First-principles data

DFT (r2SCAN) run on CsCrP2S7 [C2, no. 5], antimony at the sulfur position (site 4 of 4), site fraction 1/28 finished: computed widest gap in the density of states around EF = 1.300 eV, computed HOMO-LUMO energy gap ΔEHL = 1.300 eV
DD-r2SCANH run on SrMg2H6 [P4/mmm], neutral Mg vacancy, 72-atom cell (remark: doubtful: the moment doesn't fit the electron count, so bands are partly filled on this k-mesh) finished: computed widest gap in the density of states around EF = 2.034 eV, computed HOMO-LUMO energy gap ΔEHL = 0.000 eV, net μ_spin per cell = 1 μ_B, largest single-site spin moment (m_max) = 0.738 μ_B
hybrid DFT (HSE06) run on fluorite CaF2, manganese at the calcium position, site fraction 1/8 finished: computed widest gap in the density of states around EF = 6.981 eV, computed HOMO-LUMO energy gap ΔEHL = 6.981 eV, net μ_spin per cell = 5 μ_B, largest single-site spin moment (m_max) = 4.619 μ_B; vs experimental value: undoped CaF2 (fluorite, Fm-3m): band gap 12.0 eV
HSEsol run on FeSi-type RuSi finished: computed widest gap in the density of states around EF = 0.754 eV, computed HOMO-LUMO energy gap ΔEHL = 0.754 eV; vs experimental value: band gap 0.26 eV (electrical transport)
DD-RSH-CAM run on MgCd5Te6 [P2, no. 3], indium at the cadmium position (site 3 of 3), site fraction 1/10 finished: computed widest gap in the density of states around EF = 0.951 eV, largest single-site spin moment (m_max) = 0.197 μ_B
GW (G0W0@r2SCAN) run on KAgRuCl6 [P312, no. 149], selenium at the chlorine position, 16.7% Se substitution (remark: doubtful) finished: computed widest gap in the density of states around EF = 1.185 eV, computed HOMO-LUMO energy gap ΔEHL = 1.185 eV
hybrid DFT (HSE06) run on Ba3In2O5Se [P4/mmm], P substituting for Se, 1 in 4 finished: computed widest gap in the density of states around EF = 0.522 eV, computed HOMO-LUMO energy gap ΔEHL = 0.000 eV, net μ_spin per cell = 1 μ_B, largest single-site spin moment (m_max) = 0.751 μ_B
DFT (PBEsol) run on In2S3 [P-1, no. 2], selenium at the sulfur position (site 1 of 3), site fraction 1/18 finished: computed widest gap in the density of states around EF = 1.098 eV, computed HOMO-LUMO energy gap ΔEHL = 1.098 eV; vs experimental value: undoped In2S3 (I41/amd): band gap 1.96 eV
DFT (r2SCAN) run on MgB2S4 [I4/m, no. 87] finished: computed widest gap in the density of states around EF = 2.448 eV, computed HOMO-LUMO energy gap ΔEHL = 2.448 eV
DFT (PBEsol) run on Al5PSb4 [I-4, no. 82], neutral phosphorus vacancy, supercell size: 40 atoms finished: computed widest gap in the density of states around EF = 0.435 eV
HSEsol run on NaBaGaF6 [P312, no. 149], cadmium at the sodium position, site fraction 1/6 finished: computed widest gap in the density of states around EF = 5.724 eV, computed HOMO-LUMO energy gap ΔEHL = 1.249 eV, net μ_spin per cell = 1 μ_B, largest single-site spin moment (m_max) = 0.291 μ_B
hybrid DFT (HSE06) run on Rb3NaBe2F8 [P-3m1, no. 164] finished: computed widest gap in the density of states around EF = 9.088 eV, computed HOMO-LUMO energy gap ΔEHL = 9.088 eV